First-principles data

tricalcium aluminate (Ca₃Al₂O₆) (I4/mmm); diffusion Monte Carlo on cohesion (with LDA's fixed nodes); diffusion Monte Carlo cohesive energy 5.914 eV/atom
hafnium pentatelluride (HfTe₅) (Cmcm); optB86b-vdW; formation energy per atom -0.4 eV/atom
(101̄4)-oriented Al₅Ag₂ surface (R3̄m); DFT-r2SCAN; work function 4.2 eV
SiICl₂ (P2₁/c); rev-vdW-DF2; magnetic moment per atom 0.0 μB/atom
FeMnSiO₄ (Pnma); r²SCAN+U; bulk modulus B 136 GPa
NH₄FeS₂O₈ (R3); r²SCAN+U+rVV10; cell volume per atom 10 Å3/atom
TlCs₂F₆ (Fm3̄m); DFT-r2SCAN (remark: the magnetic order is undecided); magnetic moment per atom 0.1 μB/atom
Mn₁₃Cu₁₁O₃₂ (R3); r²SCAN+U; largest site-resolved magnetic moment 4.19 μ_B; volume magnetization μ_0M 0.57 T; FM stabilisation energy against the most favourable competing order -20 meV per magnetic atom
Sc3Ni3Al (Cmcm), (011) surface, no spin; DFT-r2SCAN; work function 3.2 eV
α-copper(II) iodate; r²SCAN+U; shear modulus G 21 GPa; modulus of elasticity 52 GPa
ZrHf₂N₄ (Cmcm); DFT-HSE06; computed energy band gap 0.8 eV
ordered In₀.₇₅Al₀.₂₅P (I4̄2m); DFT-HSE06; computed energy band gap 2.0 eV; vs experimental value: In0.75Al0.25P (alloy, P63mc): band gap = 2.05 eV (nanostructure, 300 K, cathodoluminescence)
Ga₃Pt₈Nd₃ (C2/m); DFT-r2SCAN; bulk modulus B 130 GPa
Co₂₀Mn₃B₆ (Fm3̄m); DFT-r2SCAN; largest site-resolved magnetic moment 3.47 μ_B; volume magnetization μ_0M 1.54 T; spin polarization ratio at the Fermi energy (absolute value) 36 %; FM stabilisation energy against the most favourable competing order 26 meV per magnetic atom; vs experimental value: Co20Mn3B6 (alloy, Fm-3m): saturation moment per atom = 0.6931 μB (6 K, SQUID magnetometry)
Co₃MnGe₂ (P3̄m1); DFT-r2SCAN; largest site-resolved magnetic moment 3.34 μ_B; volume magnetization μ_0M 1.03 T; spin polarization ratio at the Fermi energy (absolute value) 48 %; FM stabilisation energy against the most favourable competing order 16.6 meV per magnetic atom
(210)-oriented Ga₂Mn surface (P1̄); DFT-r2SCAN; work function 4.3 eV